DFT results

We ran SevenNet-0 (machine-learned potential) on SnSi3O8 in C2 (+3% uniaxial strain along [010]) and found that its strain energy Es is 1.315 meV atom⁻¹ and its longitudinal stress in uniaxial tension (+) or compression (−) is 0.719 GPa.
We ran rev-vdW-DF2 on hexagonal BN (+2% (0001) biaxial strain, out-of-plane dimension fixed) (remark: doubtful) and found that its harmonic average of the effective mass of holes over crystal directions is 0.969 m0.
When ScCuOSe in Pmm2 is calculated with DFT (PBE), the wavenumber of the lowest-lying optical phonon at the Brillouin zone centre (negative if imaginary) is 75.18 cm^-1.
We ran PET-MAD-S 1.6 (machine-learned potential) on L10 TiGa (+2.4% (001) biaxial strain, out-of-plane dimension fixed) and found that its wavenumber of the lowest-lying optical phonon at the Brillouin zone centre (negative if imaginary) is 186.9 cm^-1.
We ran DFT (PBEsol) on In3GaN4 in #156 (biaxially strained by +1% in the (0001) plane) and found that its lattice parameter a is 3.482 angstrom, its lattice constant c is 22.32 angstrom, its crystallographic density Dx is 6.661 g/cm3, its average distance from each atom to its closest neighbor is 2.081 angstrom, its min. Ga–1NN distance is 1.931 angstrom and its longest center-to-vertex distance in the Ga coordination polyhedron is 2.082 angstrom.
We ran DFT (PBEsol) on LiSrLaHf3O9 in #156 and found that its harmonic average of the effective mass of holes over crystal directions is 1.562 m0.
When Sn2GeSiO8 in #35 (biaxially strained by -3.6% in the (010) plane) is calculated with DFT (PBEsol), the electron effective mass is 0.28 m0.
We ran DFT (PBEsol) on Pb2ZrSnO6 in #107 and found that its ΔEf is -2.04 eV atom⁻¹.
When Cs5RbI6 in #164 is calculated with PBE+D3(BJ), the electron effective mass is 0.35 m0.
When CuCo2CrO4 in C2/m is calculated with DFT-LDA, the N(E) within ~0.2 eV of EF is 0.287 states/eV per atom, the near-EF spin polarization is 8.17 % and the largest atomic spin magnetic moment is 3.379 μ_B.
When 1T-HfSe2 in #164 is calculated with optB88-vdW, the wavenumber of the lowest-lying optical phonon at the Brillouin zone centre (negative if imaginary) is 92.31 cm^-1.
We ran DFT (PBEsol) on InAl2Bi3 in P3m1 (remark: doubtful) and found that its elastic stiffness coefficient c13 is 24.03 GPa, its elastic stiffness coefficient c33 is 74.48 GPa and its elastic stiffness coefficient c44 is 17.01 GPa.
When InGaO3 in #8 is calculated with DFT (PBE), the atomic volume is 12.7 Å3/atom. As measured, InGaO3 (P63/mmc) has a volume of 11.42 Å³/atom (diffraction).
We ran GFN1-xTB (tight binding) on NbW3S4Se4 in Pm (-0.75% uniaxial strain along [010]) and found that its computed band gap is 0.00 eV.
We ran DFT (PBE) on cubic SrZrO3 in Pm-3m and found that its electron effective mass is 0.51 m0.
We ran DFT (PBEsol) on AgNi in #123 (uniaxially strained by -1.2% along [001]) and found that its mean transverse strain ε_trans is 0.512 %.